compound  space group  case  functional  volume per atom [A^3/atom]  observed
Ga3P2As  Cm, monoclinic  chemically ordered, Imm2  PBEsol  21  -
ZrCl3  P63/mcm  -  PBE+D3(BJ)  26  ZrCl3 (C2/m): volume 40.84 Å³/atom (diffraction)